Simulation summary

CoFeSi (space group P-62m, hexagonal) by DFT-LDA → DOS near E<sub>F</sub> (about ±0.4 eV) 1.065 states/eV per atom, spin polarisation of the electronic states near the Fermi level -47.14 %, largest on-site spin moment 2.063 Bohr magnetons
Zn<sub>4</sub>CuCa<sub>2</sub>Ge<sub>3</sub> (space group P-4m2, tetragonal), neutral Cu self-interstitial (Cu<sub>i</sub>), 30-atom host supercell by DFT-LDA → DOS near E<sub>F</sub> (about ±0.4 eV) 0.248 states/eV per atom
Pt<sub>9</sub>RuMg<sub>2</sub> (space group P4/mmm, tetragonal), substitutional Ag impurity at the Pt site (Ag<sub>Pt</sub>) (site 3 of 4), 1 out of 18 by HSE06 hybrid DFT → DOS near E<sub>F</sub> (about ±0.4 eV) 0.564 states/eV per atom
Zn<sub>2</sub>Cu<sub>9</sub>Ge (space group P4/mmm, tetragonal), neutral Zn-on-Ge antisite (Zn<sub>Ge</sub>), 48-atom host supercell by DFT (PBEsol) → DOS near E<sub>F</sub> (about ±0.4 eV) 0.305 states/eV per atom
ordered Mg<sub>0.2</sub>Cd<sub>0.6</sub>Hg<sub>0.2</sub>O (space group Cm, monoclinic) by optPBE-vdW → DOS near E<sub>F</sub> (about ±0.4 eV) 0.149 states/eV per atom
In<sub>2</sub>MgSr<sub>2</sub> (space group P4/mbm, tetragonal) by r2SCAN+D3(BJ)+SOC → DOS near E<sub>F</sub> (about ±0.4 eV) 0.744 states/eV per atom
W3MoC4 (space group P-6m2), neutral Mo vacancy, 32-atom cell by DFT (PBEsol) → DOS near E<sub>F</sub> (about ±0.4 eV) 0.231 states/eV per atom
WV<sub>2</sub> (space group P6<sub>3</sub>/mmc, hexagonal) by r2SCAN+D3(BJ) → DOS near E<sub>F</sub> (about ±0.4 eV) 0.703 states/eV per atom
NbYAsO (space group P4/nmm, tetragonal), neutral Y-on-Nb antisite (Y<sub>Nb</sub>), 32-atom host supercell by AM05 → DOS near E<sub>F</sub> (about ±0.4 eV) 0.426 states/eV per atom
ordered Ag<sub>3</sub>In<sub>0.25</sub>Al<sub>0.75</sub> (space group P4/mmm, tetragonal), neutral interstitial N atom (N<sub>i</sub>), 32-atom host supercell by DFT (PBEsol) → DOS near E<sub>F</sub> (about ±0.4 eV) 0.294 states/eV per atom
ordered Hf<sub>0.5</sub>Zr<sub>0.5</sub>SeTe (space group P3m1, trigonal), neutral Zr monovacancy (V<sub>Zr</sub>) (site 1 of 2), 48-atom host supercell by rev-vdW-DF2 (remark: doubtful: the cell, or its vacuum, may be too small for this result) → DOS near E<sub>F</sub> (about ±0.4 eV) 0.269 states/eV per atom
B2 nickel monoaluminide (space group Pm-3m, cubic), substitutional Ti impurity at the Ni site (Ti<sub>Ni</sub>), 1 out of 16 by PBEsol+SOC → DOS near E<sub>F</sub> (about ±0.4 eV) 0.549 states/eV per atom, total spin magnetic moment of the cell 1.335 Bohr magnetons, largest on-site spin moment 0.618 Bohr magnetons, magnitude of the largest atomic orbital magnetic moment 0.004 Bohr magnetons
Ca5Au2Sn (space group Fmmm), Zn substituting for Au, 1 in 8 by DFT (PBEsol) → DOS near E<sub>F</sub> (about ±0.4 eV) 0.686 states/eV per atom
Sc4Rh2CoZn (space group R-3m) by HSE06 hybrid DFT → DOS near E<sub>F</sub> (about ±0.4 eV) 0.403 states/eV per atom
Co<sub>2</sub>MgAs<sub>2</sub> (space group Fmmm, orthorhombic) by r2SCAN meta-GGA → DOS near E<sub>F</sub> (about ±0.4 eV) 0.409 states/eV per atom, spin polarisation of the electronic states near the Fermi level 12.41 %, largest on-site spin moment 0.740 Bohr magnetons
Sn<sub>2</sub>Te<sub>3</sub> (space group R-3m, rhombohedral), substitutional Se impurity at the Te site (Se<sub>Te</sub>) (3-fold site), 1 out of 21 by rVV10 → DOS near E<sub>F</sub> (about ±0.4 eV) 0.571 states/eV per atom
PdPt5Sn8 (space group P2/m) by DFT (PBEsol) → DOS near E<sub>F</sub> (about ±0.4 eV) 0.332 states/eV per atom, ΔE<sub>mix</sub> vs. R-3m Pt<sub>3</sub>Sn<sub>4</sub> and R-3m Pd<sub>3</sub>Sn<sub>4</sub> -4.417 meV per atom
Al<sub>11</sub>RhCa (space group P-1, triclinic), neutral Al monovacancy (V<sub>Al</sub>) (next to 8 Al and 2 Rh), 26-atom host supercell by r2SCAN+SOC → DOS near E<sub>F</sub> (about ±0.4 eV) 0.348 states/eV per atom
Y<sub>3</sub>Si<sub>2</sub> (space group P4/mbm, tetragonal), substitutional Al impurity at the Si site (Al<sub>Si</sub>), dopant: Al, 12.5% by DFT (PBEsol) → DOS near E<sub>F</sub> (about ±0.4 eV) 0.874 states/eV per atom
rock-salt chromium(III) nitride (space group Fm-3m, cubic), substitutional F impurity at the N site (F<sub>N</sub>), 1 out of 16 by HISS (remark: not the ground state) → DOS near E<sub>F</sub> (about ±0.4 eV) 0.110 states/eV per atom, spin polarisation of the electronic states near the Fermi level 36.98 %, total spin magnetic moment of the cell 49.07 Bohr magnetons, largest on-site spin moment 2.783 Bohr magnetons
Mg3AuZn8 (space group Cm), neutral Zn-on-Mg antisite (next to 1 Au, 3 Mg and 12 Zn), 36-atom cell by DFT (PBEsol) → DOS near E<sub>F</sub> (about ±0.4 eV) 0.239 states/eV per atom
W<sub>5</sub>Ti<sub>2</sub> (space group R-3m, rhombohedral) by DFT (PBEsol) → DOS near E<sub>F</sub> (about ±0.4 eV) 0.824 states/eV per atom, shear modulus (VRH average) 93.14 GPa, Hill-averaged Young's modulus 248.9 GPa, C<sub>11</sub> 371.3 GPa, C<sub>12</sub> 197.5 GPa, C<sub>13</sub> 185.3 GPa
D03 Fe3Ga (space group Fm-3m) by BLYP → DOS near E<sub>F</sub> (about ±0.4 eV) 1.018 states/eV per atom, spin polarisation of the electronic states near the Fermi level -38.31 %, largest on-site spin moment 2.378 Bohr magnetons; vs expt.: ordered moment = 2.5 μB (for Fe)
InNbTi<sub>2</sub> (space group P4/mmm, tetragonal) by DFT (PBEsol) → DOS near E<sub>F</sub> (about ±0.4 eV) 1.058 states/eV per atom
Zn<sub>3</sub>Co<sub>2</sub>Hf<sub>3</sub> (space group P31m, trigonal), neutral Co monovacancy (V<sub>Co</sub>), 24-atom host supercell by HSE06 hybrid DFT → DOS near E<sub>F</sub> (about ±0.4 eV) 0.492 states/eV per atom
Pd<sub>2</sub>RhY<sub>3</sub>Mg<sub>3</sub> (space group P31m, trigonal) by v2-sregTM → DOS near E<sub>F</sub> (about ±0.4 eV) 0.719 states/eV per atom
awaruite (FeNi<sub>3</sub>), substitutional Hf impurity at the Fe site (Hf<sub>Fe</sub>), 1 out of 8 by HSE06 hybrid DFT → DOS near E<sub>F</sub> (about ±0.4 eV) 0.220 states/eV per atom, spin polarisation of the electronic states near the Fermi level -8.43 %, total spin magnetic moment of the cell 39.18 Bohr magnetons, largest on-site spin moment 3.560 Bohr magnetons
Ti<sub>5</sub>HfC<sub>3</sub> (space group C2/m, monoclinic), substitutional Sc impurity at the Hf site (Sc<sub>Hf</sub>), 1 out of 4 by r2SCAN meta-GGA → DOS near E<sub>F</sub> (about ±0.4 eV) 0.626 states/eV per atom
Pt<sub>2</sub>Zr<sub>2</sub>Sr (space group I4/mmm, tetragonal), neutral Sr monovacancy (V<sub>Sr</sub>), 25-atom host supercell by HSE06 hybrid DFT → DOS near E<sub>F</sub> (about ±0.4 eV) 0.481 states/eV per atom
Ca3MgPd8 (space group R3m), Cd substituting for Ca (next to 3 Ca, 1 Mg and 12 Pd), 1 in 12 by HISS (remark: doubtful) → DOS near E<sub>F</sub> (about ±0.4 eV) 0.356 states/eV per atom
ZnRh<sub>2</sub>Nb (space group I4/mmm, tetragonal), neutral Rh-on-Nb antisite (Rh<sub>Nb</sub>), 32-atom host supercell by r2SCAN meta-GGA → DOS near E<sub>F</sub> (about ±0.4 eV) 0.412 states/eV per atom
Al<sub>5</sub>W (space group P6<sub>3</sub>22, hexagonal) by DFT-LDA → DOS near E<sub>F</sub> (about ±0.4 eV) 0.197 states/eV per atom